Calculated properties

Compound	Symmetry	Case	Theory	Remark	Result	measured
Ca2RbCl5	Immm	+3.6% shear deformation between [010] and [100]	HSE06	-	computed lowest direct band-gap energy E_dir 6.143 eV; strain energy 0.779 meV atom⁻¹; shear stress τ 0.250 GPa	-
Cu2In	Cmcm	+1% biaxial strain in the (001) plane	PBEsol+D3(BJ)	-	D(E) averaged from about 0.2 eV below to about 0.2 eV above EF 0.273 states/eV per atom; strain energy 1.148 meV atom⁻¹; average of the two in-plane principal stresses (tension taken as positive) 1.300 GPa	-
Ga7P3As4	R3m	-	r²SCAN	-	min. optical phonon freq. at Γ (imag. as negative) 39.71 cm⁻¹; directionally averaged lattice thermal conductivity κL at room temperature 31.65 W m⁻¹ K⁻¹; 300 K lattice thermal conductivity (LTC) transverse to the c axis 36.04 W m⁻¹ K⁻¹; c-axis component of the lattice thermal conductivity tensor at room temperature 22.86 W m⁻¹ K⁻¹; mean κ_lat of the monoisotopic crystal at room temperature 32.52 W m⁻¹ K⁻¹	-
RuPbF6	R-3	lattice fixed to that of PbMnF6	PBEsol	-	D(E) averaged from about 0.2 eV below to about 0.2 eV above EF 0.848 states/eV per atom; near-EF spin polarization -100 %; maximum spin magnetic moment on a single atom 1.243 μB	-
Mo3NbTaHf	Cmm2	-	PBEsol	-	D(E) averaged from about 0.2 eV below to about 0.2 eV above EF 0.899 states/eV per atom; G_Hill 64.48 GPa; VRH Young's modulus 175.5 GPa; isotropically averaged Drude plasma energy 7.127 eV; orientationally averaged ρλ figure of merit 6.449 10⁻¹⁶ Ω m²; ν_VRH 0.361	-
SrSi	R-3m	-	LDA	-	cell volume per atom 28.6 Å³ per atom	SrSi (Cmcm): volume = 27.64 Å³/atom (diffraction)
KCsGe2F6	Pm	-	PBEsol	doubtful: two programs disagree under PBEsol	effective mass of electrons 2.21 m0	-
SnZn2SiSb4	I-4	-	PBEsol	-	incompressibility 52 GPa	-
ordered Sn0.125Si0.875	P-4m2	+0.5% (001) biaxial strain	r²SCAN	-	lattice strain Δd/d0 of the (001) planes -0.381 %	-
Zn4YMg3	P4/mmm	-	OFR2	-	cell volume per atom 18.2 Å³ per atom	-
AlZn2Pd3	Cmmm	lattice fixed to that of Cu3Zn2Al	PBEsol	-	D(E) averaged from about 0.2 eV below to about 0.2 eV above EF 0.370 states/eV per atom	-
Ag2HgSnSe2Te2	Fmm2	-	PET-OMat-S (machine-learned potential)	-	E_f -0.20 eV/atom	-
Al2Mg3O6	R3m	-	r²SCAN	-	cell volume per atom 10.4 Å³ per atom	-
Ti4Mo3Rh	Pmmm	-	MACE-MPA-0 (machine-learned potential)	-	E_f -0.29 eV/atom	-
WHf4	I4/m	-	LDA (VWN)	-	D(E) averaged from about 0.2 eV below to about 0.2 eV above EF 1.238 states/eV per atom	-
Zn3CdMgS5	R3m	+1% (0001) biaxial strain	HSE06	-	computed lowest direct band-gap energy E_dir 2.896 eV	-
AlN	F-43m	-	r2SCAN+rVV10	-	computed bandgap 3.89 eV	band gap = 5.34 eV (zinc blende, indirect)
MgNa2Cl4	Cmmm	-	r2SCAN+D3(BJ)	-	cell volume per atom 23.3 Å³ per atom	-
PbSnS2	R-3m	+0.5% biaxial strain in the (0001) plane	r2SCAN0	doubtful	computed bandgap 0.79 eV	unstrained PbSnS2 (Pnma): optical gap = 1.05 eV
HgMg3S2Se2	R3m	-	r2SCAN+D3(BJ)	-	E_f -1.22 eV/atom	-
Ge2TiCl8	C2/m	-	r2SCAN+rVV10	-	mean first-shell distance at the Cl site 2.356 angstrom	-
Al2PtRhTi2	P-6m2	-	SevenNet-l3i5 (machine-learned potential)	-	incompressibility 178 GPa	-
GaCdCuTe3	Cm	-	PBEsol	-	G_Hill 20.68 GPa; VRH Young's modulus 54.52 GPa; ν_VRH 0.318; longitudinal sound velocity vl (polycrystalline) 3.600 km/s; transverse acoustic velocity vT in polycrystalline form 1.859 km/s; Debye temperature ΘD from the average sound velocity 201.5 K	-
InAlZnY3	I4/mmm	-	WC	doubtful: it includes the strain energy of another functional's geometry	E_mix (ref. Y3ZnAl2 and Y3ZnIn2, both P4/mmm) 9.914 meV atom⁻¹	-
AlGaNSb	Pmc21	-	PET-OMAD-S (machine-learned potential)	-	E_f -0.27 eV/atom	-
LiYTe2	R-3m	-	LDA (VWN)	-	computed bandgap 0.92 eV	-
YGd3O4F4	Cm	-	HSE06	-	net magnetization 1.75 μB per atom	-
In2Ni4Co2BC	I4/mmm	lattice fixed to that of Ir2Ni4In2BC	r2SCAN+rVV10	-	net magnetization 0.28 μB per atom	-
CGe2Si5	I-42m	-	HISS	-	cell volume per atom 17.4 Å³ per atom	-
AlIn4AgSe8	P-42m	-	SevenNet-l3i5 (machine-learned potential)	-	min. optical phonon freq. at Γ (imag. as negative) 36.98 cm⁻¹	-
Sn2GeSi	P-4m2	at 4 GPa	SOGGA	doubtful: the gap is so narrow that the bands may be crossed or inverted	computed bandgap 0.14 eV	-
KRbS	F-43m	-	PBEsol	-	E_f -1.05 eV/atom	-